First-principles data

formula; symmetry; system; functional; result; lab value
HfO2: the (−111) surface of monoclinic HfO2 with 2 F and 1 H added, structure 1f0af3; -; -; PBEsol; E − E_start 0.06 eV; -
rhombohedral RbHoO2; R-3m; -; r2SCAN; average volume per atom 16.8 Å3/atom; volume = 16.76 Å³/atom (diffraction)
AlGeSe; R-3m; -; r²SCAN+D4; E_compound − E_competing phases 13 meV/atom; -
10^18.6 cm⁻³ Na-doped SnS from growth at 400 °C and anion share 0.7; -; -; r²SCAN; "log₁₀ of the valence-band hole concentration in cm⁻³ 19.57; acceptor level EA 0.00141 eV; solute supersaturation Δμ -0.392 eV"; -
rhombohedral Tl2AgI3; R-3; interstitial H; the study of a defect (r²SCAN+rVV10, against HSE06's band edges); defect formation energy E_f (EF at midgap, most favorable chemical potentials) 2.09 eV; -
tetragonal TiPt2Au; P4/nmm; (001) facet; r2SCAN; WF 4.38 eV; -
rhombohedral ordered Ba0.5Ca0.5Te; R-3m; -; r²SCAN+rVV10; formation energy -2.00 eV/atom; -
hexagonal BaLa2Au3Ge3; P-6m2; -; PBE; net magnetic moment μ 0.00 Bohr magnetons per atom; -